DFT results

optB88-vdW run on half-Heusler BiErPd finished: atomic volume = 24.8 Å³ per atom
MACE-MPA-0 (a learned potential that was trained on PBE), at its own relaxed structure and not DFT's run on claudetite (As₂O₃) (#14) finished: formation energy = -1.15 eV per atom [measured: formation enthalpy = -654.8 kJ/mol, or -1.357 eV/atom (claudetite (monoclinic))]
revPBE+D3 run on orthorhombic F₃Sb (#40) finished: formation energy = -2.23 eV per atom [measured: formation enthalpy = -217.2 kcal/mol (298 K)]
r2SCAN0 run on diamond-cubic Ge (Fd-3m) (remark: without LO-TO splitting) finished: highest-frequency Γ mode without LO–TO splitting = 312 cm^-1 [measured: highest zone-centre phonon = 300.7 cm⁻¹ (diamond, single crystal, 298 K, Raman scattering)]
BEEF-vdW run on monoclinic Al₆BeO₁₀ (#14) finished: atomic volume = 9.0 Å³ per atom
r2SCANh run on rhombohedral AgBiP₂Se₆ (#148), r2SCAN+rVV10 optimized structure finished: calculated E_g (direct) = 2.16 eV [measured: smallest direct gap = 1.67 eV (at 20 K, by thermoreflectance, on a thin flake)]
AM05 run on AlB2-type VB2 (P6/mmm) finished: isotropic shear modulus = 262 GPa, polycrystalline Young's modulus E = 610 GPa, effective isotropic Poisson ratio = 0.165, elastic stiffness constant C11 = 720 GPa, elastic stiffness constant C12 = 126 GPa, elastic stiffness constant C13 = 137 GPa [measured: Young's modulus = 510 GPa]
r2SCAN run on euclase (AlBeHO₅Si) finished: isotropic shear modulus = 101 GPa, polycrystalline Young's modulus E = 249 GPa, effective isotropic Poisson ratio = 0.237, elastic stiffness constant C11 = 296 GPa, elastic stiffness constant C12 = 86.4 GPa, elastic stiffness constant C13 = 104 GPa